First-principles data

Task: estimate the r²SCAN result for rhombohedral ZnIrNiBa [R3m].
Answer: dip position in the reflection spectrum 470 nm and minimum reflectance of the dip 45 %

Task: estimate the r2SCAN+rVV10 result for orthorhombic ZnSr₂SbP [Cmc2₁].
Answer: energy separation between the two highest valence bands 0.50 eV

Task: estimate the HSE result for In3Sb5O12 [I-43m].
Answer: computed min. direct gap 3.55 eV, computed E_g^SOC 3.54 eV and computed direct gap E_g,dir with spin-orbit coupling included 3.54 eV

Task: estimate the r²SCAN result for monoclinic NpPdBaS₃ [P2₁/m].
Answer: E_f -1.79 eV/atom

Task: estimate the r²SCAN result for La2Ni4GaSi3 [P-4m2].
Answer: K_0 126 GPa

Task: estimate the r²SCAN result for ZrFe2Pd8 [C2/m].
Answer: mean Bader basin volume V_Bader of Zr 12.3 Å3, mean Bader basin volume V_Bader of Fe 10.8 Å3 and mean Bader basin volume V_Bader of Pd 16.4 Å3

Task: estimate the r²SCAN result for tetragonal ordered Ba₀.₅Ca₁.₅Mg [P4/mmm].
Answer: minimum Ca–Mg interatomic distance 3.45 angstrom and nearest-neighbour Ba–Ba distance 4.02 angstrom

Q: What does HSE give for Mg3B7O13S [I-4c2]?
A: The computed min. direct gap is 2.08 eV.

Q: What does r²SCAN give for SrMgAg4Al2 [R-3m]?
A: The Sr 4d partial density of states at the Fermi level per eV per Sr atom is 0.67, the Ag 4d partial density of states at the Fermi level per eV per Ag atom is 0.053 and the Al 3p partial density of states at the Fermi level per eV per Al atom is 0.63.

Q: What does GW (G0W0@r2SCAN) give for eulytite (bismuth orthosilicate)?
A: The computed min. direct gap is 6.23 eV, the quasiparticle renormalization factor Z at the VBM is 0.79, the spectral weight of the quasiparticle peak at the CBM is 0.83, the computed E_g^SOC is 5.55 eV and the computed direct gap E_g,dir with spin-orbit coupling included is 5.62 eV.
When Bi4Si3O12 (I-43d) is measured, the optical gap is 4.35 eV (single crystal, transmission cut-off wavelength).

Q: What does r²SCAN give for hexagonal BiHf₄SbAs₂ [P6̄m2]?
A: The K_0 is 117 GPa.

Q: What does r²SCAN give for tetragonal RuMoBaP₂ [I4̄m2]?
A: The average volume per atom is 20.7 Å3/atom.

Q: What does r²SCAN give for monoclinic PdRhHf₂ [C2/m]?
A: The E_f is -0.81 eV/atom.

Q: What does r2SCAN+SOC give for monoclinic AuRb₂AsS₄ [P2₁/m]?
A: The spin splitting of the valence band is 0.00 meV, the k-linear spin-splitting coefficient of the valence band is 0.00 eV Å, the magnitude of the conduction-band spin splitting is 0.00 meV and the linear spin-splitting coefficient of the conduction band is 0.00 eV Å.

Q: What does r²SCAN give for tetragonal Ga₃CuLa₄ [P4/mmm]?
A: The shear modulus μ is 26.7 GPa, the elastic modulus (E) is 68.9 GPa, the negative ratio of transverse to axial strain is 0.29, the ρ is 6.56 g/cc, the modulus of hydrostatic compression is 55.1 GPa and the Ranganathan–Ostoja-Starzewski anisotropy index is 0.55.

Q: What does r2SCAN+rVV10 give for trigonal Ni₂SbTe [P3̄m1]?
A: The absorptive part of the interband relative permittivity at 3 eV is 12 and the absorptive part of the interband relative permittivity at 5 eV is 8.8.